We ran HSE06+D3 on carbon ditelluride (CTe$_{2}$) (space group #136) (pressurized to 0.5 GPa) and found that its calculated E$_{g}$ (direct) is 1.645 eV.

When AlNiO$_{3}$ (space group #161) is calculated with MACE-MPA-0 (machine-learned potential), the minimum optical phonon frequency ω$_{min}$ at the Γ point (imaginary modes negative) is 175.9 cm-1.

When Rb$_{2}$Li$_{2}$ZrSe$_{4}$ (space group #21) is calculated with DFT-PBEsol, the transverse acoustic velocity v$_{T}$ in polycrystalline form is 1.611 km/s and the Debye temperature from elastic wave velocities is 173.1 K.

We ran PET-MAD-S 1.6+D3(BJ) (machine-learned potential) on Sn$_{2}$H$_{6}$Cl$_{5}$SeTa (space group #36) and found that its cell volume per atom is 22 Å³/atom.

We ran DFT-PBEsol on Ba$_{3}$TiO$_{5}$ (space group #215) and found that its calculated band gap is 2.3 eV.

We ran PET-OMat-S (machine-learned potential) on V$_{5}$Fe (space group #65) and found that its minimum optical phonon frequency ω$_{min}$ at the Γ point (imaginary modes negative) is 142.3 cm-1.

We ran MACE-MPA-0 (machine-learned potential) on Ca$_{2}$Ag$_{8}$BiSb (space group #115) (remark: without LO-TO splitting) and found that its highest-frequency Γ mode without LO–TO splitting is 171 cm-1.

When C$_{5}$H$_{7}$Br$_{2}$N$_{5}$ (space group #62) is calculated with rVV10, the bulk elastic modulus is 21 GPa.

When ScZn$_{3}$AlO$_{6}$ (space group #160) (-2.25% (11$\bar{2}$0) biaxial strain) is calculated with SevenNet-0 (machine-learned potential), the cell volume per atom is 11 Å³/atom.

We ran SG4 on HgCdSTe (space group R3m) (+2% biaxial strain in the (0001) plane, other dimensions held) and found that its calculated band gap is 0.0 eV.

We ran DFT-PBEsol on RuRh$_{4}$Ni$_{5}$ (space group #156) (+2.25% (0001) biaxial strain) and found that its cell volume per atom is 13 Å³/atom.

We ran SevenNet-l3i5 (machine-learned potential) on La3Mg4Tb (space group P4/mmm) and found that its cell volume per atom is 30 Å³/atom.

We ran SCAN+rVV10 on Hf$_{4}$ZrS$_{8}$Te$_{2}$ (space group #12) (pressurized to 0.5 GPa) and found that its density of states N(E) averaged over approximately E$_{F}$ ± 0.4 eV is 0.158 states/eV per atom.

When C10H11NTe (space group P-1) (at 1 GPa) is calculated with rVV10, the cell volume per atom is 10 Å³/atom. In experiments on C10H11NTe (P-1) at ambient pressure, the volume is 11.24 Å³/atom (294 K, diffraction).

When R-phase NiTi (space group #147) (under uniaxial strain of -0.5% in the [0001] direction) is calculated with DFT-PBEsol, the cell volume per atom is 13 Å³/atom. As measured, unstrained NiTi (P-3) has a volume of 13.66 Å³/atom (diffraction).

We ran TASK on zinc cyanamide (ZnCN$_{2}$) (space group #194) and found that its conduction-band effective mass is 0.49 m_e.

When SrScS$_{2}$ (space group #166) (in the CaScS$_{2}$ lattice) is calculated with HSE12s, the C$_{13}$ is 86.09 GPa, the C$_{33}$ is 175.1 GPa, the C$_{44}$ is 93.63 GPa, the VRH Poisson's ratio is 0.262, the longitudinal acoustic velocity (polycrystalline average) is 6.861 km/s and the transverse acoustic velocity v$_{T}$ in polycrystalline form is 3.898 km/s.

We ran mBJ on Li$_{8}$SnSiO$_{8}$ (space group #38) and found that its conduction-band effective mass is 0.84 m_e.

We ran DFT-r2SCAN on SrCa$_{2}$Ga$_{4}$ (space group #71) and found that its heat of formation is -0.5 eV atom⁻¹.

We ran LDA+SOC on UNi$_{5}$ (space group #216) (+3% (001) biaxial strain) (remark: without LO-TO splitting) and found that its highest-frequency Γ mode without LO–TO splitting is 407 cm-1.

We ran DFT-HSE06 on Mo$_{2}$VSe$_{6}$ (space group #12) and found that its largest local spin magnetic moment μ$_{spin}$ is 1.151 Bohr magnetons.

We ran PET-OMat-S (machine-learned potential) on TiFe$_{4}$In (space group #216) and found that its longitudinal acoustic velocity (polycrystalline average) is 5.096 km/s, its transverse acoustic velocity v$_{T}$ in polycrystalline form is 3.130 km/s and its Debye temperature from elastic wave velocities is 432.3 K.

When Mg$_{2}$HfGeO$_{6}$ (space group #146) (under uniaxial strain of +3.6% in the [0001] direction) is calculated with PET-MAD-S 1.6+D3(BJ) (machine-learned potential), the cell volume per atom is 11 Å³/atom.

When AuVF$_{6}$ (space group #148) (under uniaxial strain of +2% in the [0001] direction) is calculated with M05-2X, the calculated E$_{g}$ (direct) is 5.159 eV.

We ran DFT-r2SCAN on trimanganese carbide (Mn$_{3}$C) (space group #62) and found that its cell length a is 4.897 Å, its b-axis length is 6.622 Å, its cell parameter along the c axis is 4.410 Å, its density ρ is 8.213 g/cm³ and its mean nearest-neighbour (NN) spacing is 1.955 Å. In experiments on it, a = 5.08, b = 6.772, c = 4.53 Å (experimental cell quoted in Table S5, on the paper's own axes) and the density is 7.53 g/cm³ (X-ray).

When Pb$_{4}$Sn$_{3}$S$_{7}$ (space group #44) (under uniaxial strain of -1.5% in the [100] direction) is calculated with DFT-r2SCAN, the maximum distance from Pb to its first-shell neighbors is 3.009 Å and the average lateral strain is 0.458 %.

We ran r²SCAN+rVV10 on Ca$_{3}$CoO (space group #221) (remark: doubtful) and found that its net spin moment is 0.2 μ_B/atom.

We ran DFT-r2SCAN on In$_{4}$AlP$_{3}$SbAs (space group #8) (ordered, space group P1, 67% unlike pairs) and found that its ΔE relative to the Cm configuration is 3.625 meV atom⁻¹.

We ran DFT-HSE06 on Sc$_{3}$Ni$_{2}$Al (space group #123) and found that its density of states N(E) averaged over approximately E$_{F}$ ± 0.2 eV is 0.451 states/eV per atom, its G$_{VRH}$ is 57.70 GPa, its Young's modulus (Voigt–Reuss–Hill average) is 145.1 GPa, its C$_{13}$ is 66.45 GPa, its C$_{33}$ is 159.5 GPa and its C$_{44}$ is 60.52 GPa.

When zirconium germanate (ZrGeO$_{4}$) (space group #65) is calculated with DFT (LDA), the conduction-band effective mass is 0.38 m_e.

We ran DFT-PBEsol on Fe$_{5}$PdNi$_{6}$ (space group #65) (under uniaxial strain of -3% in the [100] direction) and found that its maximum distance from Ni to its first-shell neighbors is 2.628 Å and its average lateral strain is 1.238 %.

We ran DFT-r2SCAN on CuNbO3 (space group P21/c) (remark: doubtful: two programs disagree under PBEsol) and found that its shortest Nb–neighbor distance in the first coordination shell is 1.887 Å and its maximum distance from Nb to its first-shell neighbors is 2.184 Å.